DFT results

tetragonal TiPd₇ (I4/mmm), biaxial ε∥ = +2.4%, (100) plane
functional: r²SCAN
volume: 15.1 Å³/atom

GaBi (Fm-3m)
functional: r2SCAN+rVV10
volume: 25.7 Å³/atom

tetragonal NaCdP (P4/nmm)
functional: AK13
mean electronic relative permittivity: 6.321
long-wavelength refractive index (mean over directions): 2.514
birefringence (extraordinary less ordinary index): -0.526

LaFe2Si (R-3m)
functional: HSE
remark: doubtful
bulk modulus: 74 GPa

tetragonal Ca₃CuAg₂ (P4/mmm)
functional: r²SCAN
density: 4.609 g/cm³
mean distance to the nearest neighbour: 3.132 Å
lattice constant a: 3.624 Å
lattice constant c: 10.96 Å
mean distance from the Cu site to its 8 nearest neighbours: 3.091 Å

Ru2PtNi (P4mm)
functional: GGA-PBEsol
bulk modulus: 293 GPa

cubic Sc₂AgSn (Fm-3m)
functional: HSEsol
computed band gap: 0.00 eV

rhombohedral CuMn₂SnO₆ (R3)
functional: r²SCAN
lowest optical phonon at the zone centre (negative if imaginary): -753.2 cm⁻¹

rhombohedral In₃GaAlSb₅ (R3m), +1.5% shear deformation between [0001] and [1-100]
functional: GGA-PBEsol
energy relative to the unstrained cell: 0.458 meV/atom
shear stress: 0.303 GPa

orthorhombic SbF₃ (Ama2), at a pressure of 1 GPa
functional: r2SCAN+D3(BJ)
volume: 15.2 Å³/atom
expt.: SbF3 (Ama2) at ambient pressure: volume 16.76 Å³/atom (diffraction)

BaSrCa2Sb2 (I4mm)
functional: HSE
energy of mixing from SrCaSb and BaCaSb in the I4/mmm structure: 4.387 meV/atom

monoclinic In₂BiSbS₂ (Cm), uniaxially strained by -1% along [010]
functional: HSE06+D3(BJ)
computed band gap: 1.25 eV

orthorhombic RbAgH₂I₄ (I222)
functional: PBEsol+D3
volume: 31.0 Å³/atom

rhombohedral ordered Mg₀.₇₅Zn₀.₂₅Se (R-3m), at a pressure of 10 GPa
functional: mBEEF
volume: 17.8 Å³/atom

alpha-quartz GeO₂ (P3₂21)
functional: GGA-PBEsol
bulk modulus: 38 GPa
expt.: bulk modulus 39.1 GPa (α-quartz)

SnGe3Si6 (Imm2)
functional: r2SCAN+rVV10
energy of formation: 0.05 eV/atom